DFT (PBEsol) predicts that AlGaIn3Sb5 (R3m) has a volume of 32 Å³/atom.

PET-OMat-S (machine-learned potential) gives N5Sc4Y (Immm) (remark: without LO-TO splitting) a top optical phonon of 623 cm-1.

PET-MAD-S 1.6 (machine-learned potential) predicts that ZrSi5N8 (I-4) has a volume of 11 Å³/atom.

optB88-vdW gives Ti7C2N5 (C2/m) (C2/m order with 43% unlike pairs) a density of states within about 0.4 eV of the Fermi level of 0.348 states/eV per atom.

PBE+D3(BJ) predicts that CdHgZnS3 (P3m1) (-2% biaxial strain in the (0001) plane) has a computed smallest direct gap of 0.519 eV.

r2SCAN meta-GGA predicts that GeSi3O8 (Immm) (+3% biaxial strain in the (010) plane) has a mean electron mass of 0.39 m_e.

HSE06@PBE gives CdSSeZn (R3m) a computed band gap of 1.5 eV. Experiment gives Cd0.5Zn0.5S0.5Se0.5 (wurtzite, P63mc) a band gap of 2.43 eV (film, 300 K, optical transmission).

r2SCAN meta-GGA predicts that a nanosheet of Se2Ti has a density of states within about 0.2 eV of the Fermi level of 0.205 states/eV per atom.

PET-OMAD-S (machine-learned potential) predicts that P2Re3S3 (P-62m) has a shear modulus (Hill average) of 68.09 GPa, a Young's modulus (Hill average) of 182.4 GPa, an elastic constant C11 of 327.4 GPa, an elastic constant C12 of 194.6 GPa, an elastic constant C13 of 120.2 GPa and an elastic constant C33 of 233.3 GPa.

vdW-DF-C09 gives CoI2 (C2/m) a net moment of 0.1 μB/atom.

PET-OMAD-S (machine-learned potential) gives AgAuHgSe4Si (I-4) (remark: without LO-TO splitting) a top optical phonon of 383 cm-1.

DFT (PBEsol) gives AlB2-type B2Ti (at 8 GPa) a lattice constant a of 2.993 Å, a lattice constant c of 3.147 Å, a density of 4.726 g/cm³, a mean distance to the nearest neighbour of 1.931 Å, a shortest distance from B to its first shell of neighbours of 1.728 Å and a longest distance from B to its first shell of neighbours of 1.728 Å. As measured, B2Ti (hexagonal, P6/mmm) at ambient pressure has a = 3.03, c = 3.229 Å and a density of 4.4 g/cm³.